Calculations on sinoite (Si₂N₂O) (+2% uniaxial strain along [010]) with PBE0@PBE yield a theoretical minimum direct band gap of 7.208 eV. Calculations on VZrTiN₃ (I4mm) with SevenNet-0 (machine-learned potential) (remark: without LO-TO splitting) yield a top zone-centre optical mode of 481 cm-1. Calculations on TaW₂ (P3̄m1) with DFT (r2SCAN) yield a density of states within about 0.2 eV of the Fermi energy of 0.427 states/eV per atom and a mean magnitude of the group velocity on the Fermi surface of 7.433 10⁵ m/s. Calculations on NbSiAs (P4/nmm) (-1% biaxial strain in the (001) plane) with DFT (PBEsol) yield a theoretical E_gap of 0.00 eV. As measured, unstrained NbSiAs (PbFCl type, P4/nmm) has a band gap of 0 eV (a metal, no gap). Calculations on ordered In₀.₅Al₀.₅Sb (P4̄m2) with DFT (r2SCAN) yield a volume of 32.2 Å3/atom. Calculations on rocksalt ZrN (at 4 GPa) with optB88-vdW yield a volume of 12.0 Å3/atom. In the lab, ZrN (Fm-3m) at ambient pressure shows a volume of 11.99 Å³/atom (diffraction). With DFT (PBEsol), we obtain for VMoSi (F-43m) a volume of 16.4 Å3/atom. Calculations on Cs₂ClF (P4/mmm) with WC (remark: doubtful: it includes the strain energy of another functional's geometry) yield a mixing energy relative to CsF and CsCl in the Fm3̄m structure of 88.45 meV/atom. Calculations on ordered Ga₀.₅Al₀.₅P₀.₅Sb₀.₅ (P3m1) with DFT (PBE) (remark: doubtful: the gap is so narrow that the bands may be inverted) yield an electron band mass of 0.20 m_e. Calculations on B2 ZrRu with DFT (r2SCAN) yield a room-temperature resistivity of 6.2 uOhm cm. With SevenNet-0 (machine-learned potential), we obtain for ZrRuNiSi₂ (I4̄m2) (remark: without LO-TO splitting) a top zone-centre optical mode of 475 cm-1. With RPBE+D3, we obtain for B3 BeTe (-2% uniaxial strain along [111]) a theoretical minimum direct band gap of 3.813 eV. As measured, unstrained BeTe (zinc blende, F-43m) has a smallest direct gap of 4.1 eV (300 K, optical reflection). With GFN1-xTB (tight binding), we obtain for Ga3AlP4 (P-4m2) a volume of 22.2 Å3/atom. Calculations on antifluorite Mg₂Si (-2.25% uniaxial strain along [110], other dimensions held) with DFT (PBEsol) yield a strain energy per atom of 4.376 meV/atom and a uniaxial stress σ (positive in tension) of -2.798 GPa. With DFT (PBE), we obtain for AgAl4 (I4/mmm) (on the lattice of CuAl4) a density of states within about 0.2 eV of the Fermi energy of 0.309 states/eV per atom. Calculations on Cu2RhPt (P4mm) with DFT (PBEsol) yield a density of states within about 0.2 eV of the Fermi energy of 1.164 states/eV per atom, a mean magnitude of the group velocity on the Fermi surface of 2.898 10⁵ m/s, a polycrystalline shear modulus in the Voigt-Reuss-Hill approximation of 83.04 GPa, a VRH Young's modulus of 221.4 GPa, a C11 of 351.9 GPa and a C12 of 149.1 GPa. With DFT (r2SCAN), we obtain for rock-salt ZrC (Fm-3m) (at 4 GPa) a room-temperature resistivity of 16.9 uOhm cm. In the lab, ZrC (Fm-3m) at ambient pressure shows a resistivity of 42 μΩ cm (298 K). Calculations on Mo with AM05 yield a density of states within about 0.2 eV of the Fermi energy of 0.617 states/eV per atom, a mean magnitude of the group velocity on the Fermi surface of 8.077 10⁵ m/s, an unscreened plasma energy averaged over polarisation directions of 8.830 eV and a ρ0λ averaged over transport directions of 5.878 10⁻¹⁶ Ω m². As measured, Mo (Im-3m) has a plasma energy of 7.5 eV. As measured, Mo (Im-3m) has a product of resistivity and mean free path of 7.7 10⁻¹⁶ Ω m² (film, 295 K, by Fuchs' model, Fuchs-Sondheimer fit of resistivity against thickness). With DFT (PBEsol), we obtain for Ti₂CuAl (P4/mmm) a ΔHf of -0.26 eV per atom. Calculations on zincblende BP (at 12 GPa) with DFT (PBEsol) yield a volume of 10.8 Å3/atom. In the lab, BP (F-43m) at ambient pressure shows a volume of 11.77 Å³/atom (diffraction). Calculations on Sr₂AsBr (R3̄m) with WC yield a Debye characteristic temperature from elastic data of 221.7 K. With AM05, we obtain for VNbC (P3m1) (on the lattice of TaNbC) a theoretical E_gap of 0.00 eV. With GW (G₀W₀@PBE), we obtain for NaCl-type CaTe (at 6 GPa) a theoretical E_gap of 2.23 eV. As measured, CaTe (Fm-3m) at ambient pressure has an optical gap of 4.1 eV. With PET-OMat-S (machine-learned potential), we obtain for wurtzite CdSe (P6₃mc) a ΔHf of -0.62 eV per atom. As measured, CdSe (P63mc) has a formation enthalpy of -34.6 kcal/mol (wurtzite, 298 K). Calculations on defect chalcopyrite CdGa₂S₄ (I4̄) with DFT (r2SCAN) yield an electron band mass of 0.24 m_e. As measured, it has an electron mass of 0.21 m_e (single crystal, along c, 10 K, analysis of measured exciton spectra). Calculations on PtCuAl (P3m1) with RPBE yield a theoretical E_gap of 0.00 eV. Calculations on ordered Zn₀.₅Cd₀.₅Se (P4̄m2) with DFT (LDA) yield a theoretical E_gap of 0.68 eV. As measured, Zn0.5Cd0.5Se (alloy, F-43m) has a band gap of 2.1 eV (experimental value quoted from Adachi's 2009 compilation). Calculations on BN (P6̄m2) (-3% biaxial strain in the (0001) plane) with non-SCC DFTB+LJ (tight binding) (remark: doubtful) yield an electron band mass of 0.70 m_e. With DFT (LDA), we obtain for CsCl-type MgPd (Pm-3m) (+1% biaxial strain in the (001) plane) (remark: doubtful) a mean magnitude of the group velocity on the Fermi surface of 6.636 10⁵ m/s. With DFT (r2SCAN), we obtain for AlB2-type TaB2 (P6/mmm) (at 4 GPa) a volume of 9.0 Å3/atom. As measured, TaB2 (P6/mmm) at ambient pressure has a volume of 8.81 Å³/atom (diffraction). Calculations on ordered Ga₀.₅Al₀.₅N (P3m1) (+2% biaxial strain in the (11-20) plane) with PBE+D3 yield an electron band mass of 0.22 m_e. With DFT (PBEsol), we obtain for rocksalt CaSe (Fm3̄m) a ρ_calc of 3.897 g/cm³, a ⟨dNN⟩ of 2.938 Å, a cell parameter a of 5.876 Å and a ⟨d⟩ from the Ca site to its 6 NNs of 2.938 Å. Experiment gives it a density of 3.82 g/cm³ and a = 5.924 Å.